Calculations on monoclinic ordered Al₀.₂₅Ga₀.₇₅P₀.₂₅As₀.₅Sb₀.₂₅ (space group Cm, #8) with PBE yield a volume per atom of 24.4 Å^3/atom. With r2SCAN, we obtain for monoclinic ordered Al₂.₅In₀.₅NP₂ (space group Pm, #6) a volume per atom of 17.5 Å^3/atom. Calculations on orthorhombic La₂PtAu (space group Amm2, #38) with PBEsol yield a volume per atom of 25.4 Å^3/atom. With PBEsol, we obtain for cubic Ag₃NbS₄ (space group P4̄3m, #215) a volume per atom of 26.1 Å^3/atom. With PBEsol, we obtain for triclinic SnGe₃Si₈ (space group P1, #1) a volume per atom of 21.7 Å^3/atom. Calculations on SnGe5 (space group Imm2) with PBEsol yield a volume per atom of 24.7 Å^3/atom. With PBEsol, we obtain for orthorhombic InGaAlAs₃ (space group Imm2, #44) a volume per atom of 24.5 Å^3/atom. When AgGaTe2 (I-42d) is measured, the volume is 29.51 Å³/atom (diffraction). With r2SCAN, we obtain for chalcopyrite silver gallium telluride a volume per atom of 30.7 Å^3/atom.